Computed values

formula	space group	method	lanthanide valence in the Hubbard-I approximation	ΔCT (occupied bands → 4f states) [eV]
monoclinic EuNaO6Ti2	Cm	the Hubbard-I limit (on PBEsol, with multiplets scaled to measurement)	3	2.66